## NpOSe (space group P4/nmm, no. 129), +2.4% uniaxial strain along [100]
PBEsol+SOC results
remark: doubtful
calculated Eg: 0.00 eV

## Sm4SbSe3 (space group I4/mmm, no. 139), -2% biaxial strain in the (001) plane
PBEsol results
density of electronic states g(E) within roughly 0.2 eV on either side of the Fermi level: 4.715 states/eV per atom
spin polarization around the Fermi energy: 98.56 %
maximum atom-resolved spin moment: 5.582 Bohr magnetons
elastic strain energy: 10.37 meV/atom
average in-plane stress (tensile positive): -3.272 GPa

## Zr3TiO8 (space group P-43m), at 7.5 GPa
r²SCAN+rVV10 results
calculated Eg (direct): 3.966 eV

## VPt3 (space group Pmmn)
SevenNet-0 (machine-learned potential) results
formation energy: -0.51 eV per atom
measured: VPt3 (I4/mmm): formation enthalpy = -110 kJ/mol (direct synthesis calorimetry at 1473 K)

## CuHgF5 (space group C2/m, no. 12)
PBEsol results
density of electronic states g(E) within roughly 0.2 eV on either side of the Fermi level: 0.254 states/eV per atom
spin polarization around the Fermi energy: 27.73 %
maximum atom-resolved spin moment: 0.605 Bohr magnetons

## Na2TlAsO4 (space group I-42m, no. 121)
PBEsol results
average ε∞: 3.714
long-wavelength index of refraction (isotropic average): 1.927
birefringence Δn (ne − no): 0.009

## LiLuNiGe (space group F-43m)
HSEsol results
calculated Eg (direct): 1.267 eV
harmonic mean of the directional hole effective masses: 0.226 m₀

## 2H-GaAs, +3% biaxial strain in the (11-20) plane
HSE06 results
calculated Eg: 0.70 eV
measured: unstrained GaAs (F-43m): band gap = 1.43 eV (bulk)

## AlS (space group I4/mmm)
r2SCAN results
calculated Eg: 0.85 eV

## Ta6PdPt (space group Pm-3, no. 200), -1.6% uniaxial strain along [111]
SevenNet-0 (machine-learned potential) results
elastic strain energy: 0.970 meV/atom
uniaxial tensile stress (negative in compression): -1.094 GPa

## W3Pt (space group Pm-3n, no. 223), on the lattice of V3Pt
HSE06 results
longitudinal wave speed cL in a polycrystal: 5.919 km/s
polycrystalline transverse sound velocity: 2.717 km/s
θD^el: 382.7 K

## CuAgZnBr4 (space group P1, no. 1), P1 order with 50% unlike pairs
GW (G0W0@r²SCAN) results
calculated Eg: 2.77 eV

## scheelite SrWO4, -2.4% biaxial strain in the (110) plane
AM05 results
calculated Eg: 4.36 eV

## W2Ru5Ni (space group Amm2)
HSE06 results
bulk elastic modulus: 340 GPa

## MoPd (space group Pmma, no. 51), +1.5% biaxial strain in the (100) plane
OFR2 results
calculated Eg: 0.00 eV

## HfRhSn (space group Pnma, no. 62)
r2SCAN results
bulk elastic modulus: 132 GPa